{"compound": "monoclinic ordered W0.5Mo0.5S2", "space_group": "No. 8", "system": "two-dimensional structure, 2L", "method": "HSE06@PBE", "computed minimum vertical band gap [eV]": 2.222, "measured": "bulk W0.5Mo0.5S2 (alloy, 2H, P63/mmc): smallest direct gap = 1.94 eV (80 K, reflectance spectroscopy)"}
{"compound": "trigonal ZnSiN2", "space_group": "No. 156", "method": "HSE06@PBE", "computed minimum vertical band gap [eV]": 2.248}